First-principles data

AuCsF6 in R-3m was studied in DFT (r2SCAN) (remark: without LO-TO splitting), where its ω_max(Γ) equals 627 cm⁻¹. Experimentally, AuCsF6 (R-3) has a highest zone-centre phonon of 640 cm⁻¹ (powder, infrared absorption). Zr2N2Te in P63/mmc (under 15 GPa pressure) was studied in hybrid DFT (HSE06) (remark: without LO-TO splitting), where its ω_max(Γ) equals 668 cm⁻¹. Within DFT (PBEsol), AuKTe2 in P4/mbm (remark: without LO-TO splitting) is found to have an ω_max(Γ) of 183 cm⁻¹. Within DFT (PBEsol), CuAl2-type NiTa2 (-2% (100) biaxial strain) (remark: without LO-TO splitting) is found to have an ω_max(Γ) of 373 cm⁻¹. YIn3Sb2Se6 in Cm was studied in hybrid DFT (HSE06) (remark: without LO-TO splitting), where its ω_max(Γ) equals 199 cm⁻¹. Au4CuMg2 in I4/mmm was studied in DFT (PBEsol) (remark: without LO-TO splitting), where its ω_max(Γ) equals 286 cm⁻¹. HgNaSbS4 in I-4 was studied in DFT (r2SCAN) (remark: without LO-TO splitting), where its ω_max(Γ) equals 374 cm⁻¹. Within DFT (r2SCAN), Zn2BeMgS4 in P3m1 (remark: without LO-TO splitting) is found to have an ω_max(Γ) of 588 cm⁻¹. Within MACE-MPA-0 (machine-learned potential), tetragonal Fe2B in I4/mcm (under 16 GPa pressure) (remark: without LO-TO splitting) is found to have an ω_max(Γ) of 594 cm⁻¹. Within PET-OMat-S+D3(BJ) (machine-learned potential), TiHfO4 in I41md (uniaxial [001] strain of +3.6%) (remark: without LO-TO splitting) is found to have an ω_max(Γ) of 796 cm⁻¹. Within DFT (PBEsol), SnV2 in I4/mmm (under 3 GPa pressure) (remark: without LO-TO splitting) is found to have an ω_max(Γ) of 279 cm⁻¹. Within HSEsol, Al2PtRh in Cmmm (remark: without LO-TO splitting) is found to have an ω_max(Γ) of 352 cm⁻¹.